compound	symmetry	case	method	remark	V/N [Å³/atom]	experiment
rhombohedral potassium metaphosphate	R3m	-	SCAN	-	16.4	KPO3 (Pnma): volume = 17.11 Å³/atom (diffraction)
orthorhombic ZrPtZn	Cmcm	-	r2SCAN+D3(BJ)+SOC	-	17.1	-
monoclinic CsHF	C2/m	-0.75% [100] uniaxial strain	GGA-PBEsol	-	22.7	-
monoclinic Ag3AlGa2Se6	C2	-	GGA-PBEsol	-	24.2	-
orthorhombic HfTi3	Cmcm	-	r2SCAN+SOC	-	18.6	-
rhombohedral CdHg4SeTe4	R3m	(11-20)-plane biaxial strain: +4.5%	GGA-PBEsol	-	34.9	-
orthorhombic GaAlN2	Pmm2	-	r²SCAN	-	10.9	-
monoclinic Mg2Zr3TiO10	Cm	-	SevenNet-0+D3(BJ) (machine-learned potential)	-	13.1	-
YGaH6	R-3m	-1% biaxial strain in the (0001) plane	PET-OMAD-S (machine-learned potential)	-	7.8	-
orthorhombic Cu2Pt	Cmcm	-	HSE06	-	13.2	-
Cs2FBr	R-3m	-	GGA-PBEsol	-	35.0	-
cubic VW	Fd-3m	(111)-plane biaxial strain: -0.75%	PET-OMat-S (machine-learned potential)	-	14.8	-
monoclinic BaAgI2Br	C2	-	GGA-PBEsol	-	36.8	-
LaRu2SiP	I4mm	-	GGA-PBEsol	-	16.9	-
hexagonal Hf2Ta2Al3	P6/mmm	-	PET-OMat-S (machine-learned potential)	-	17.8	-
wurtzite aluminium arsenide	-	at a pressure of 4 GPa	r²SCAN	-	21.8	AlAs (F-43m) at ambient pressure: volume = 22.67 Å³/atom (diffraction)
tetragonal GeSi3	P-4m2	-	Tersoff (force field)	-	20.6	-
tetragonal LaRu2Si2N	I4/mmm	-	r2SCAN-L	-	16.1	-
BaPtZnIn	Cm	-	HSE06	-	27.0	-
trigonal SnMoS3Te	P3m1	-	rev-vdW-DF2	-	22.7	-
W2GaC	R3m	-	GGA-PBEsol	-	13.0	-
orthorhombic V2WSi6	C222	-	GGA-PBEsol	-	12.8	-
cubic ScAgCuIn	F-43m	(001)-plane biaxial strain: +1%	r²SCAN	-	17.8	-
tetragonal zirconium nitride bromide	P4/nmm	-	r²SCAN	-	20.1	ZrNBr (Pmmn): volume = 21.37 Å³/atom (diffraction)
monoclinic In2AlGaS4	Cm	(010)-plane biaxial strain: -0.5%	GGA-PBEsol	-	22.9	-
ZnY2ScC	P4/mmm	-	r2SCAN+SOC	-	21.5	-
tetragonal Y2ScInN4	P4mm	(001)-plane biaxial strain: -1%	GGA-PBEsol	-	13.0	-
tetragonal Co4NiPtGa6	I4/mmm	at a pressure of 15 GPa	r²SCAN	-	11.4	-
rock-salt indium(II) selenide	-	(001)-plane biaxial strain: +2.25%	PBEsol+SOC	doubtful: the k-mesh, or the interpolation on it, may be too coarse	25.1	-
BaCuO2	Cmcm	-	r2SCAN+rVV10	-	16.2	-
In4NAs3	Pmm2	-	HSE06	-	24.6	-
trigonal GaAl3AsSb3	P3m1	+1.2% [0001] uniaxial strain	r2SCAN+SOC	-	28.0	-